DFT results

| compound | space group | case | functional | remark | result | experiment |
|---|---|---|---|---|---|---|
| ZrC | R3m | - | rev-vdW-DF2 | - | lattice constant a 3.296 Å; lattice constant c 17.02 Å | - |
| rock-salt CsCl | Fm-3m | (001) surface, 13.8 Å film | GGA-PBEsol | - | surface energy 0.10 J/m² | - |
| Mg2HgZn2Te5 | Cm | neutral vacancy on the tellurium sublattice (site 4 of 5), 30-atom cell, μi = μi(pure element) | DFT-LDA | doubtful: it includes the strain energy of another functional's geometry | formation energy 3.41 eV | - |
| ZnTe | F-43m | - | r2SCAN meta-GGA | doubtful: it includes the strain energy of another functional's geometry | formation energy -0.54 eV per atom | formation enthalpy -28.1 kcal/mol (298 K) |
| Cu4OS | P-43m | - | SevenNet-0 (machine-learned potential) | - | volume 15.6 Å³ per atom | - |
| CdBe4SSe4 | Imm2 | - | GGA-PBE | - | calculated widest gap near the Fermi level 2.725 eV; calculated gap between filled and empty levels 2.725 eV | - |
| BeZn2SSe2 | P3m1 | (11-20) facet, 3.8 Å thick layer | PBEsol+D3(BJ) | - | ionization energy 6.19 eV | - |
| alpha-AlF3 | - | - | GGA-PBE | - | volume 11.8 Å³ per atom | volume 10.92 Å³/atom (diffraction) |
| GaAlNP | Pmc21 | - | GGA-PBE | - | volume 15.4 Å³ per atom | - |
| ScBi3O4Se2 | Amm2 | - | GGA-PBE | - | electron effective mass 0.52 electron masses | - |
| KH2OBr3 | Pc | - | MS2 | - | calculated band gap 2.90 eV | - |
| BN | P-6m2 | - | HSE06 hybrid DFT | - | calculated widest gap near the Fermi level 5.667 eV; calculated gap between filled and empty levels 5.667 eV | optical gap 6.04 eV (deep-UV cryogenic micro-photoluminescence of the exciton) |
| YLaSb2Te2 | P4mm | neutral native tellurium interstitial, 24-atom simulation cell | GGA-PBEsol | - | largest shift of a host atom 1.153 Å | - |
| zinc-blende SnSi | - | - | GGA-PBEsol | - | shear modulus (Hill average) 38.23 GPa; Young's modulus (Hill average) 94.96 GPa; energy of mixing from Si and Sn in the Fd-3m structure 139.8 meV/atom; Poisson's ratio (Hill average) 0.242; longitudinal speed of sound in a polycrystal 4.985 km/s; transverse speed of sound in a polycrystal 2.909 km/s | - |
| In4As2PSb | I-4 | - | GGA-PBEsol | - | density 5.455 g/cm³; mean distance to the nearest neighbour 2.619 Å; lattice constant a 6.146 Å; lattice constant c 12.28 Å; mean distance from P to its 4 nearest neighbours 2.576 Å; mean distance from As to its 4 nearest neighbours 2.646 Å | - |
| TiTaRu2 | P4/mmm | neutral ruthenium antisite on the tantalum site, 32-atom cell, μi = μi(pure element) | r2SCAN meta-GGA | doubtful: it includes the strain energy of another functional's geometry | formation energy 0.14 eV | - |
| CdHgSSe | P3m1 | - | DFT-LDA | doubtful | elastic constant C44 13.14 GPa; Poisson's ratio (Hill average) 0.390; longitudinal speed of sound in a polycrystal 3.503 km/s; transverse speed of sound in a polycrystal 1.489 km/s; elastic Debye temperature 169.3 K | - |
| PtPdAuIn | Pmm2 | - | PET-MAD-S 1.6 (machine-learned potential) | without LO-TO splitting | highest zone-center phonon 166 cm⁻¹ | - |
| alpha-NaVO3 | - | - | GGA-PBEsol | - | formation energy -2.35 eV per atom | formation enthalpy -1145.8 kJ/mol (298 K) |
| CuS2 | Pa-3 | - | r2SCAN+rVV10 | - | density of states within about 0.4 eV of the Fermi level 0.464 states/eV per atom | - |
| Bi4Se3Te3 | Cm | neutral Te vacancy (site 1 of 3), 30-atom cell | r2SCAN+D3(BJ) | - | mean outward shift of the defect site's first shell of neighbours -0.204 Å; largest shift of a host atom 0.310 Å | - |
| Ga2In6SbAs7 | Amm2 | - | PET-OMat-S+D3(BJ) (machine-learned potential) | - | volume 27.9 Å³ per atom | - |
| CoAs | Pnma | (010) surface, 3.5 Å film | GGA-PBE | - | mean distance to the nearest neighbour 2.327 Å; distance between the film's outermost nuclei 2.479 Å; shortest distance between two atoms 2.327 Å | - |
| GaSe | P-6m2 | isolated sheet, layer number N = 1 | HSE06@PBE | - | ionization energy 6.28 eV | GaSe (P-6m2): ionisation energy 5.4 eV (ultraviolet photoemission in ultrahigh vacuum) |